Computed values

When BN (P63/mmc) is measured, the refractive index is 2.0501 (single crystal, at 589 nm, in the basal plane, imaging spectroscopic ellipsometry) and the refractive index is 1.5333 (single crystal, at 1000 nm, along c, imaging spectroscopic ellipsometry). boron nitride (space group P-6m2, No. 187) was studied in r2SCAN, where its refractive indices for light polarised (across c) equals 2.122 and its refractive indices for light polarised (along c) equals 1.636.